DFT results

Within SevenNet-l3i5 (machine-learned potential), Ge5SSe2Te2 (space group P1) is found to have a volume per atom of 25.6 Å³/atom.
Within WC, ZnMn₄O₈ (space group R-3m) is found to have a volume per atom of 10.6 Å³/atom.
Within DFT-PBE, Sc3Al2N5 (space group R-3m) (+0.75% uniaxial strain along [11-20]) is found to have a volume per atom of 10.4 Å³/atom.
wurtzite InN (space group P63mc) (+3% uniaxial strain along [0001]) was studied in PBEsol+D3(BJ), where its volume per atom equals 15.3 Å³/atom. When unstrained InN (P63mc) is measured, the volume is 15.39 Å³/atom (diffraction).
BaCaTi₂O₆ (space group I-42m) was studied in DFT-PBEsol, where its volume per atom equals 11.9 Å³/atom.
Ag₄Br₃Cl (space group Pm-3m) was studied in PET-MAD-S 1.6 (machine-learned potential), where its volume per atom equals 23.6 Å³/atom.
BaS₂ (space group C2/c) was studied in DFT-PBEsol, where its volume per atom equals 28.2 Å³/atom. Experiment gives it a volume of 29.04 Å³/atom (diffraction).
TiTaAl₆ (space group P4/mmm) (-0.5% (001) biaxial strain) was studied in DFT-PBE, where its volume per atom equals 15.8 Å³/atom.
Within MACE-MPA-0 (machine-learned potential), Mo2Ru2NiSi4 (space group P3m1) (remark: doubtful: it relaxed to a cell whose proportions differ from the given one's by over 8%) is found to have a volume per atom of 15.6 Å³/atom.
GaBAs₂ (space group P-4m2) was studied in DFT-PBEsol, where its volume per atom equals 17.8 Å³/atom.
Ir₂TlPb₂ (space group P-3m1) (uniaxial [0001] strain of +1.2%) was studied in DFT-PBEsol, where its volume per atom equals 21.4 Å³/atom.
CsBiF₄ (space group R-3m) was studied in CHGNet 0.3.0 (machine-learned potential), where its volume per atom equals 20.2 Å³/atom.
Within DFT (LDA), α-Ti (-2.4% (10-10) biaxial strain) is found to have a volume per atom of 15.7 Å³/atom. Measurements on unstrained Ti (P63/mmc) find a volume of 17.66 Å³/atom (diffraction).
YSc₂N₃ (space group Immm) (pressure: 2 GPa) was studied in rev-vdW-DF2, where its volume per atom equals 12.4 Å³/atom.
Within MEAM (force field), MgLi₂ (space group Fd-3m) (+2% (001) biaxial strain) is found to have a volume per atom of 20.9 Å³/atom.
Within DFT (LDA), CaCdF₄ (space group R-3m) is found to have a volume per atom of 12.4 Å³/atom.
K₃LaBr₆ (space group Fm-3m) was studied in vdW-DF-cx, where its volume per atom equals 42.4 Å³/atom.
Within PBE+U, GdPdSn (space group Pnma) is found to have a volume per atom of 22.9 Å³/atom. Measurements on GdPdSn (Pnma) find a volume of 22.08 Å³/atom (diffraction).
Zn₄CI₄ (space group I4/mmm) was studied in DFT (LDA), where its volume per atom equals 21.2 Å³/atom.
Cr₅B₃ (space group I4/mcm) was studied in PET-OMAD-S (machine-learned potential), where its volume per atom equals 8.9 Å³/atom. In experiments on Cr5B3 (I4/mcm), the volume is 9.91 Å³/atom (diffraction).
Sn₅Ge₃ (space group Cm) (uniaxial [010] strain of +2%) was studied in DFT-PBEsol, where its volume per atom equals 30.2 Å³/atom.
GeSi₂N₄ (space group R3m) (uniaxial [1-100] strain of -2.4%) was studied in DFT-PBE, where its volume per atom equals 8.9 Å³/atom.
Within DFT-PBEsol, Ge₅Si₃ (space group P3m1) is found to have a volume per atom of 21.8 Å³/atom.
Hf₂TiS₆ (space group P-3m1) (+1.6% (0001) biaxial strain) was studied in PET-OMat-S+D3(BJ) (machine-learned potential), where its volume per atom equals 21.0 Å³/atom.
TiNbCN (space group R3m) was studied in DFT-PBEsol, where its volume per atom equals 10.2 Å³/atom.
Within DFT-r2SCAN, B2 LiMg (space group Pm-3m) is found to have a volume per atom of 20.3 Å³/atom.
Within SevenNet-l3i5 (machine-learned potential), CdHgZn₂S₄ (space group P3m1) (P3m1 chemical order, 40% hetero-pairs) is found to have a volume per atom of 23.3 Å³/atom.
IrAu₂CdZn₄ (space group R-3m) was studied in MACE-MPA-0 (machine-learned potential), where its volume per atom equals 16.0 Å³/atom.
Within PET-OMAD-S (machine-learned potential), CuIn4GaS8 (space group F-43m) (+2% biaxial strain in the (111) plane) is found to have a volume per atom of 21.4 Å³/atom.
Within PBE+U, Rb₂V₅O₁₃ (space group I4mm) is found to have a volume per atom of 18.3 Å³/atom.
Within DFT-PBEsol, InGaP₂ (space group P3m1) is found to have a volume per atom of 22.7 Å³/atom.
CoAuCu₂Sn₄ (space group P3m1) was studied in SevenNet-l3i5 (machine-learned potential), where its volume per atom equals 19.6 Å³/atom.